crystal, space group, system, method, remark, result, lab value
NbRhAu, I4mm, -, revTPSS, doubtful: it includes the strain energy of another functional's geometry, E_form -0.31 eV atom⁻¹, -
Zr-Ag-Zn compound ZrAgZn, P-62m, -, DFT-r2SCAN, -, elastic constant C33 153.4 GPa; elastic constant C44 44.80 GPa; ν_VRH 0.376; longitudinal wave speed c_L in a polycrystal 4.439 km/s; transverse sound velocity v_t of the polycrystalline aggregate 1.977 km/s; Debye characteristic temperature from elastic data 252.2 K, -
hafnium tantalum platinum sulfide HfTa2Pt2S10, C2/m, at 3 GPa, r2SCAN+D3(BJ), -, average volume per atom 18.8 Å³/atom, -
cesium mercury bromide CsHgBr3, Pm-3m, -, DFT-PBEsol, -, average volume per atom 34.0 Å³/atom, volume = 38.42 Å³/atom (diffraction)
Sn3SeTe2, P-3m1, +1% uniaxial strain along [0001], AM05, -, average volume per atom 30.2 Å³/atom, -
cesium barium tin telluride Cs2BaSn2Te4, C2/m, -, DFT-r2SCAN, -, calculated band gap 0.89 eV, -
Pd-Au-Sn compound Pd2AuSn, Pmmm, -, DFT-r2SCAN, doubtful: two programs disagree under PBEsol, refractive index at 193 nm 1.493, -
ZrSeTe, P3m1, -, rev-vdW-DF2, -, DOS within ~0.2 eV of E_F 0.258 states/eV per atom; mean Fermi velocity ⟨v_F⟩ 3.814 10⁵ m/s; total energy with respect to the P1 structure -6.13 meV/atom, -
PdTaF6, Fm-3m, -, DFT-r2SCAN, "doubtful: the average over energy may be far from the value at the Fermi level itself, and can even change the other way", DOS within ~0.2 eV of E_F 1.105 states/eV per atom, -
ordered Nb2WSi1.5Ge0.5, Cm, -, r2SCAN+SOC, -, DOS within ~0.4 eV of E_F 0.552 states/eV per atom, -
Ta-Ni-Al compound Ta2Ni2Al, P4/mbm, -, MACE-MPA-0 (machine-learned potential), -, K_0 190 GPa, -
chromium manganese arsenide CrMnAs2, Pmn21, +1% biaxial strain in the (100) plane, DFT-HSE06, doubtful: it relaxed to a cell whose proportions differ from the given one's by over 8%, net spin moment 1.75 μB/atom, -
ZnSiO3 (zinc metasilicate), R32, -0.5% biaxial strain in the (0001) plane, DFT-PBEsol, -, conduction-band effective mass 0.32 m0, -
Pt-Co-Al compound Pt4CoAl5, P4/mmm, -, DFT-PBEsol, -, DOS within ~0.2 eV of E_F 0.381 states/eV per atom; spin polarization P close to the Fermi level 1.83 %; Voigt–Reuss–Hill shear modulus 41.67 GPa; isotropic Young's modulus in the Voigt–Reuss–Hill (VRH) scheme 116.8 GPa; elastic constant C11 208.2 GPa; elastic constant C12 184.6 GPa, -
Y-Sc-Zr-Cu compound YScZr6Cu4, I4mm, -, DFT-PBEsol, -, E_form -0.11 eV atom⁻¹, -
ordered Cd0.4Hg0.6S0.4Te0.6, Imm2, at 1.5 GPa, DFT-r2SCAN, -, average volume per atom 24.9 Å³/atom, -
Cs2CrClBr5, I4mm, spins ferromagnetic, r2SCAN+SOC, -, net spin moment 0.26 μB/atom, -
ordered Mg0.5Zn0.5Ag2SiS4, Amm2, -, DFT-r2SCAN, doubtful, orientationally averaged effective hole mass (harmonic average) 1.150 m0, -
Ti-Pd-Pt compound TiPdPt6, C2/m, -, EAM (force field), -, average volume per atom 15.2 Å³/atom, -
Hg5Be3S7Se, P3m1, -, PET-OMat-S (machine-learned potential), without LO-TO splitting, top zone-centre optical mode 624 cm-1, -
ordered In0.875Ga0.125As0.625Sb0.375, R3m, -, PET-MAD-S 1.6 (machine-learned potential), -, E_form -0.31 eV atom⁻¹, -
HfZr6In, Amm2, +1.6% uniaxial strain along [001], DFT-HSE06, -, average volume per atom 23.1 Å³/atom, -
ordered In0.75Al0.25As, R-3m, -, DFT (LDA), doubtful: it includes the strain energy of another functional's geometry, E_form -0.13 eV atom⁻¹, -
yttrium manganese tin silicide YMn2SnSi, I4mm, -, RPA@PBEsol, not the ground state; doubtful: it includes the strain energy of another functional's geometry, E_form -0.43 eV atom⁻¹, -